DFT results

orthorhombic HfZrGe$_{2}$ [Pmc2$_{1}$, #26], Ga$_{\mathrm{Ge}}$ (next to 2 Ge, 4 Hf and 3 Zr), 1 of 16 replaced / PBEsol / density of states within about 0.4 eV of the Fermi energy 0.316 states/eV per atom
trigonal K$_{2}$Mg$_{2}$Si$_{2}$O$_{7}$ [P$\bar{3}$1m, #162] / sX-LDA / computed min. direct gap 6.703 eV
tetragonal HgTlCl (100) surface [P4/nmm, #129], d$_{slab}$ = 10.9 Å / HSE06 (remark: doubtful: it includes the strain energy of another functional's geometry) / specific surface energy 0.11 J/m2
monoclinic Zn$_{3}$Ta$_{2}$O$_{8}$ [C2/c, #15] / TM / computed widest DOS gap near the Fermi level E$_{F}$ 3.644 eV / computed energy separation between the highest filled and lowest empty states 3.644 eV; vs measured: band gap = 4.5 eV (powder, UV-Vis diffuse reflectance)
tetragonal Cs$_{3}$MnI$_{5}$ [I4/mcm, #140] / r2SCAN+rVV10 / largest local spin magnetic moment μ$_{spin}$ 4.506 μB
Hf$_{6}$CuTe$_{2}$, thin film exposing the (10$\bar{1}$0) face, approximately 13 Å thick, indexed in the ordered unit cell, with Ti on the outermost Hf sites / HISS / computed electronic band gap 0.00 eV
monoclinic AuAsTe [Cm, #8] / PBEsol / atomic volume 23.0 Å³ per atom
rhombohedral Al$_{9}$NiPt$_{5}$ [R3, #146] / HSE12 / computed electronic band gap 0.00 eV
La2Zn4GaAl3 [P-4m2], neutral La vacancy, 30-atom cell / TM / density of states within about 0.4 eV of the Fermi energy 0.365 states/eV per atom
tetragonal WPt$_{6}$Ag [P4/mmm, #123], Li$_{\mathrm{Ag}}$, 1 of 4 replaced / MS-PBEl (remark: doubtful: it includes the strain energy of another functional's geometry) / substitution energy -1.65 eV
tetragonal Ti$_{3}$Mo$_{2}$Co [P4/mmm, #123], Vac$_{\mathrm{Ti}}$[0] (14-fold site), 24-site supercell / r2SCAN / density of states within about 0.4 eV of the Fermi energy 1.048 states/eV per atom / electron spin polarization in an energy window around E$_{F}$ 0.60 % / total spin moment per cell 2.549 μB / largest local spin magnetic moment μ$_{spin}$ 1.292 μB
Ti2ZnO [Cmcm], (001) surface, 10.3 Å film / v2-sregTM / WF 3.74 eV
Mn6Fe6Co2Ni [Cm] / MEAM (force field) / VRH shear modulus G 50.45 GPa / Hill-averaged Young's modulus 137.2 GPa / maximum zone-centre vibrational frequency of the computational cell 260.7 cm⁻¹ / mixing energy relative to Mn$_{2}$Fe$_{2}$Ni and Mn$_{2}$Fe$_{2}$Co in the R3m structure -0.169 meV/atom / ν$_{H}$ 0.360 / speed of sound (longitudinal, polycrystalline) 5.421 km/s
tetragonal Y$_{3}$Au$_{2}$Ga [P4/mmm, #123] / r2SCAN / lattice parameter a 3.579 Å / cell length c 10.77 Å
Ti2IrNiCu2Al2 [P-4m2], neutral Al-on-Ir antisite, 32-atom cell, from the pure elements / HSE06 (remark: doubtful: it includes the strain energy of another functional's geometry) / formation enthalpy 1.93 eV
rhombohedral CuO$_{2}$Br (11$\bar{2}$0) surface [R$\bar{3}$m, #166], d$_{slab}$ = 6.3 Å / HSE06 / density of states within about 0.2 eV of the Fermi energy 0.148 states/eV per atom / electron spin polarization in an energy window around E$_{F}$ 49.02 % / largest local spin magnetic moment μ$_{spin}$ 0.903 μB